First-principles data

Q: What does PBEsol give for rhombohedral ZrAl2PbO6 (R32) (with the lattice vectors of BaAl2ZrO6)?
A: The mean electron effective mass is 1.37 m_e.

Q: What does PBEsol give for tetragonal Fe2Si3 (P-4c2) (+1.5% [100] uniaxial strain)?
A: The energy relative to the unstrained cell is 1.212 meV/atom and the uniaxial stress, positive in tension is 2.242 GPa.

Q: What does PBEsol give for monoclinic Al4Fe2Be5 (C2/m) (ε_biax = +2.4% in the (001) plane, all other strains zero)?
A: The density of states within about 0.4 eV of the Fermi level is 0.390 states/eV per atom.

Task: estimate the PBE result for Ti3Co3Ge2Si (P-6) (+2% biaxial strain in the (0001) plane, other dimensions held).
Answer: density of states within about 0.2 eV of the Fermi level 0.859 states/eV per atom, energy relative to the unstrained cell 12.45 meV/atom and mean in-plane stress, positive in tension 6.920 GPa

Task: estimate the LDA result for hexagonal BeZrSi (P6_3/mmc) (biaxially strained by -1% in the (11-20) plane).
Answer: volume 13.8 Å³/atom

Q: What does PBE give for Na2AgNbO4 (P-6m2)?
A: The volume is 15.0 Å³/atom.

Q: What does PBE give for Na5AuO2S (P4/mmm)?
A: The mean electron effective mass is 0.47 m_e.

Q: What does LAK give for orthorhombic MgHfO3 (magnesium hafnate) (Cmce)?
A: The hole mass (harmonic mean over directions) is 1.465 m_e.

Task: estimate the LDA result for monoclinic InBNSb (Cm).
Answer: density of states within about 0.2 eV of the Fermi level 0.319 states/eV per atom and mean Fermi velocity 6.985 10⁵ m/s

Q: What does PBE give for tetragonal HfZrO4 (HZO) (I-4m2)?
A: The elastic constant C33 is 223.2 GPa and the elastic constant C44 is 18.86 GPa.

Q: What does TPSS give for HfSiC2 (R3m) (remark: doubtful)?
A: The mean electron effective mass is 0.46 m_e.

Task: estimate the PBE result for trigonal AlTaHfC (P-3m1) (under uniaxial strain of +2.4% in the [0001] direction, other dimensions fixed).
Answer: calculated band gap 0.00 eV

Task: estimate the GW (G₀W₀@PBE) result for LaOCl (P4/nmm).
Answer: calculated smallest direct gap 6.516 eV

Q: What does HSE06@PBE give for orthorhombic PbO (lead(II) oxide) (Cmce)?
A: The calculated smallest direct gap is 2.619 eV.
When PbO (P4/nmm) is measured, the smallest direct gap is 2.84 eV (300 K, optical absorption).

Q: What does LDA give for CaSrHf2O6 (P4/mmm) (at 12 GPa)?
A: The volume is 12.6 Å³/atom.

Task: estimate the MACE-MPA-0 (machine-learned potential) result for PbSiGe2 (P3m1).
Answer: lowest optical phonon at the zone centre (negative if imaginary) 22.84 cm⁻¹

Task: estimate the MACE-MPA-0 (machine-learned potential) result for cubic K3MoF6 (potassium hexafluoromolybdate(III)) (Fm-3m) (under 10 GPa).
Answer: volume 16.2 Å³/atom

Q: What does HSE06@PBE give for MgSn3Zn2O6 (P3m1)?
A: The calculated smallest direct gap is 2.366 eV.

Q: What does PBEsol give for monoclinic Ni3Pt2Co3 (Pm) (+4.5% [010] uniaxial strain)?
A: The lattice constant a is 4.428 Å, the lattice constant b is 2.697 Å, the lattice constant c is 8.256 Å, the density is 12.77 g/cm³, the mean distance to the nearest neighbour is 2.463 Å and the shortest distance from Co to its first shell of neighbours is 2.407 Å.

Q: What does PBE give for cubic HgCdCs2F6 (Fm-3m)?
A: The volume is 19.7 Å³/atom.

Q: What does rVV10 give for hexagonal CoRh (P-6m2) (biaxially strained by +1.5% in the (11-20) plane)?
A: The net magnetic moment is 1.26 μB/atom.

Task: estimate the r2SCAN result for orthorhombic NiCoGeSi (Pmm2) (biaxially strained by -3% in the (100) plane).
Answer: volume 11.8 Å³/atom

Task: estimate the r2SCAN+rVV10 result for a sheet of Sn2Ge2SeTe3 (-0.8% biaxial strain in its plane).
Answer: calculated smallest direct gap 0.296 eV

Q: What does LDA give for trigonal NbTaCN (P3m1) (biaxially strained by +0.5% in the (0001) plane)?
A: The density of states within about 0.2 eV of the Fermi level is 0.419 states/eV per atom and the mean Fermi velocity is 4.523 10⁵ m/s.

Q: What does LDA give for trigonal Ga3InTe4 (P3m1) (remark: doubtful: it includes the strain energy of another functional's geometry)?
A: The formation energy is -0.31 eV/atom.

Q: What does PET-OMat-S (machine-learned potential) give for trigonal Al2ScGa3N6 (P31m) (biaxially strained by +1% in the (0001) plane)?
A: The volume is 11.9 Å³/atom.

Q: What does PBE+U give for rhombohedral NbNi3Ag2O8 (R-3m)?
A: The volume is 12.2 Å³/atom.

Task: estimate the r2SCAN result for orthorhombic AlTaO4 (aluminum tantalate) (Cmmm).
Answer: hole mass (harmonic mean over directions) 1.635 m_e

Task: estimate the PET-OMat-S (machine-learned potential) result for rhombohedral Mn3RuS8 (R-3).
Answer: formation energy -0.52 eV/atom

Q: What does PET-OMat-S (machine-learned potential) give for monoclinic Ge3Si5 (Pm) (-0.8% [100] uniaxial strain)?
A: The energy relative to the unstrained cell is 0.581 meV/atom and the uniaxial stress, positive in tension is -1.084 GPa.

Q: What does PBE0@PBE give for PbCl2 (Cmce)?
A: The calculated band gap is 4.56 eV.
In the lab, PbCl2 (orthorhombic, Pnma) shows a band gap of 4.88 eV (298 K).

Task: estimate the rSCAN result for orthorhombic GeSiO4 (C222_1) (remark: doubtful: it includes the strain energy of another functional's geometry).
Answer: formation energy -2.41 eV/atom